Calculated properties

PBEsol run on BaAl4 [I4/mmm] finished: volume per atom = 22.9 Å³/atom
SevenNet-l3i5 (machine-learned potential) run on monoclinic MgCdZn₂O₄ [P2/m] finished: volume per atom = 11.0 Å³/atom
r2SCAN run on orthorhombic Al₄SnSiO₁₀ [Amm2] finished: volume per atom = 10.1 Å³/atom
r2SCAN run on θ-aluminum oxide finished: volume per atom = 9.4 Å³/atom; vs experimental value: volume = 9.37 Å³/atom (diffraction)
PET-OMat-S (machine-learned potential) run on O3-type NaRuO₂ finished: volume per atom = 11.1 Å³/atom; vs experimental value: volume = 10.84 Å³/atom (diffraction)
rev-vdW-DF2 run on monoclinic TaW₂C₃ [Pm] finished: volume per atom = 10.8 Å³/atom
PBEsol run on CoAl7 [C2/m] finished: volume per atom = 14.8 Å³/atom
PBEsol run on ZrAsP [Pmc21] finished: volume per atom = 17.5 Å³/atom